r2SCAN+SOC gives the (100) MgGa2Al2 surface (I4/mmm) (6.2 Å slab) a calculated band gap of 0.00 eV.
LDA predicts that CuWS4 (C2/c) has a calculated band gap of 0.00 eV.
HSEsol gives the (10-11) Zn2InSb2 surface (P-3m1) (13.4 Å slab) a calculated band gap of 0.00 eV.
HSE06 predicts that In8Al2AsPSb8 (C222) has a calculated band gap of 0.59 eV.
rMS-RPBEl gives the (110) V2Ir3Al surface (P4/mmm) (3.9 Å slab) a calculated band gap of 0.00 eV.
PBEsol gives a thin (110)-oriented layer of TiPt (around 8 angstroms thick, outermost platinum swapped out for nickel) a calculated band gap of 0.00 eV.
HSE12s gives Nb3In (P4/mmm) a calculated band gap of 0.00 eV. Measurements on Nb3In (Pm-3n) find a band gap of 0 eV (a metal, no gap).
PBEsol+D3 predicts that Ag6P2TeS7 (Pm) has a calculated band gap of 0.84 eV.
HISS predicts that Sb2STe2 (R-3m) has a calculated band gap of 0.57 eV.
HSE06 predicts that a thin (001)-oriented layer of Ta10Nb (~7 Å thick ({510} of the parent cubic lattice), outermost Ta replaced by V) has a calculated band gap of 0.00 eV.
PBEsol predicts that NbFeNiGa (I-4m2) has a calculated band gap of 0.00 eV.
vdW-DF-cx predicts that the (11-20) SrIr2CuGa4 surface (R-3m) (4.2 Å slab) has a calculated band gap of 0.00 eV.